We ran GGA-PBEsol on As1 Ba1 O8 P1 Zr1 [Cm] (-2.4% biaxial strain in the (001) plane) and found that its V/N is 14.9 Å^3/atom. We ran r²SCAN+D3(BJ) on S [P3₂21] (+0.75% uniaxial strain along [0001]) and found that its V/N is 24.1 Å^3/atom. In the lab, unstrained S (Fddd) shows a volume of 25.76 Å³/atom (298 K, diffraction). We ran HSE on B2 AuMg (+2.25% biaxial strain in the (001) plane) (remark: doubtful: the k-mesh, or the interpolation on it, may be too coarse) and found that its V/N is 18.1 Å^3/atom. Experimentally, unstrained AuMg (Pm-3m) has a volume of 17.48 Å³/atom (diffraction). We ran DFT-LDA on Be1 Cd1 Te4 Zn2 [P4̄2m] and found that its V/N is 27.0 Å^3/atom. When LiCdAs [P63mc] is calculated with r²SCAN, the V/N is 20.6 Å^3/atom. We ran GGA-PBEsol on KAuC2 [P42/mmc] (-2.4% biaxial strain in the (001) plane) and found that its V/N is 23.6 Å^3/atom. We ran r²SCAN on Bi1 O4 Ta1 [Cm] and found that its V/N is 15.3 Å^3/atom. Experiment gives Bi1 O4 Ta1 (Pnna) a volume of 13.72 Å³/atom (diffraction). We ran HSE on Au1 Ca3 Ru2 [P4/mmm] (remark: doubtful) and found that its V/N is 22.7 Å^3/atom.